Computed values

We ran EAM (force field) on NiAl₄ (C2/m) (at 5 GPa) and found that its volume is 13.8 Å³/atom.
When Ge₂SnSiO₈ (Pm) (+0.5% biaxial strain in the (001) plane) is calculated with HSE06@PBE, the calculated energy band gap is 3.52 eV.
When RhCoAs (Pnma) is calculated with LDA, the DOS within ~0.4 eV of EF is 0.888 states/eV per atom and the largest atomic spin magnetic moment is 0.000 Bohr magnetons.
We ran PET-OMat-S (machine-learned potential) on CoNiGeSi (Pmm2) (-1.2% biaxial strain in the (010) plane) (remark: doubtful: it relaxed to a cell whose proportions differ from the given one's by over 8%) and found that its volume is 12.2 Å³/atom.
We ran PBE on CoZrP₂ (P4/nmm) and found that its volume is 14.4 Å³/atom.
When wurtzite AlN (P63mc) (+1.6% biaxial strain in the (11-20) plane) is calculated with PET-OMat-S (machine-learned potential), the volume is 10.9 Å³/atom. In the lab, unstrained AlN (P63mc) shows a volume of 10.43 Å³/atom (diffraction).
When a sheet of W2Mo2S5Se3 (+3.6% uniaxial strain in its plane, at right angles to a shortest lattice vector, other dimensions held) is calculated with PBEsol, the me* is 0.37 mₑ.
When HfTa₂NbC₄ (Cm) (-2.25% biaxial strain in the (001) plane, other dimensions held) is calculated with r²SCAN+rVV10, the DOS within ~0.2 eV of EF is 0.283 states/eV per atom.
When wurtzite indium arsenide (P6₃mc) is calculated with PET-MAD-S 1.6 (machine-learned potential), the volume is 28.4 Å³/atom. As measured, InAs (F-43m) has a volume of 27.79 Å³/atom (diffraction).
When Cs₅Cl₄I (P4/mmm) is calculated with PBE (remark: doubtful), the harmonic average of the effective mass of holes over crystal directions is 1.181 mₑ.
When AlInO₃ (R3c) (-3% uniaxial strain along [11-20]) is calculated with LDA (remark: without LO-TO splitting), the ω_max(Γ) is 712 cm-1.
When MgZnO₂ (P4/mmm) (+1.5% biaxial strain in the (001) plane) is calculated with rigid-ion Morse (force field), the strain energy is 4.105 meV atom⁻¹ and the mean biaxial stress (tension positive) is 4.503 GPa.
We ran SevenNet-0 (machine-learned potential) on Sr₂HfRuO₆ (I4/m) and found that its volume is 13.2 Å³/atom.
When IrOTe (P3m1) is calculated with MACE-MPA-0 (machine-learned potential), the c11 is 96.07 GPa, the c12 is 64.44 GPa, the c13 is 31.44 GPa, the c33 is 47.12 GPa and the c44 is -8.80 GPa.
We ran RPBE on SrTiO3 (Imma) (-1.5% uniaxial strain along [100]) and found that its calculated energy band gap is 1.77 eV. Experiment gives unstrained SrTiO3 (perovskite) a band gap of 3.2 eV (indirect, approximate).
When Sn₂SbAuTe₅ (P3m1) is calculated with SevenNet-l3i5 (machine-learned potential) (remark: without LO-TO splitting), the ω_max(Γ) is 152 cm-1.
We ran LDA on chalcopyrite CuBS₂ (+1.2% biaxial strain in the (001) plane) and found that its me* is 0.43 mₑ.
When Al2BP3 (C2221) (C2221 order) is calculated with r²SCAN, the calculated energy band gap is 1.28 eV.
When Mo3WTe8 (Imm2) (+2% biaxial strain in the (010) plane, other dimensions held) is calculated with rev-vdW-DF2, the harmonic average of the effective mass of holes over crystal directions is 1.314 mₑ and the mean biaxial stress (tension positive) is 2.898 GPa.
We ran r²SCAN on NaLaSn₂O₆ (Fm-3m) (at 2.5 GPa) and found that its me* is 0.25 mₑ.
When In₂GaAlP₄ (P1) (Cm order with 54% unlike pairs) is calculated with r²SCAN (remark: doubtful: it includes the strain energy of another functional's geometry), the E − E(Cm order, 46% unlike pairs) is -11.87 meV atom⁻¹.
When GdRu₂Ge₂ (I4/mmm) (+1% biaxial strain in the (001) plane) is calculated with PBEsol, the cell length a is 4.254 Å, the c lattice constant is 9.754 Å, the density is 9.494 g/cc, the average nearest-neighbour interatomic distance is 2.585 Å, the min. Gd–1NN distance is 3.236 Å and the first-shell Gd bond distance (max.) is 3.597 Å. Experimentally, unstrained GdRu2Ge2 (CeAl2Ga2 type, I4/mmm) has a = 4.231, c = 9.895 Å.
When Tl2Ga2SeTe3 (Fmm2) is calculated with MACE-MPA-0 (machine-learned potential) (remark: without LO-TO splitting), the ω_max(Γ) is 222 cm-1.
When CuPt-ordered InGaSb₂ (+2.4% biaxial strain in the (0001) plane) is calculated with PBE, the cell length a is 4.655 Å, the c lattice constant is 22.03 Å, the density is 5.158 g/cc, the average nearest-neighbour interatomic distance is 2.765 Å, the min. Sb–1NN distance is 2.698 Å and the first-shell Sb bond distance (max.) is 2.872 Å.